DFT results

GGA-PBE gives Ti2MoVSi4 (Pmm2, orthorhombic) (+3% (010) biaxial strain, out-of-plane dimension fixed) a density of states within about 0.2 eV of the Fermi energy of 0.693 states/eV per atom, an energy difference ΔE with respect to the unstrained lattice of 23.26 meV atom⁻¹ and a direction-averaged in-plane stress σip (positive for tension) of 7.960 GPa.
GGA-PBEsol predicts that Y2O3 (P-4m2, tetragonal) has a C33 of 212.6 GPa, a C44 of 27.70 GPa, a Poisson's ratio (Voigt–Reuss–Hill average) of 0.320, a speed of sound (longitudinal, polycrystalline) of 6.080 km/s, an aggregate shear-wave velocity VS of 3.126 km/s and a ΘD (elastic) of 419.7 K. Experiment gives Y2O3 (Ia-3) a Poisson's ratio of 0.295 (293 K), a longitudinal speed of sound of 6.876 km/s (polycrystal, 99.99% dense, ultrasonic pulse-echo) and a transverse speed of sound of 3.67 km/s (polycrystal, 99.99% dense, ultrasonic pulse-echo). Experiment gives Y2O3 (bixbyite, Ia-3) a Debye temperature of 460 K.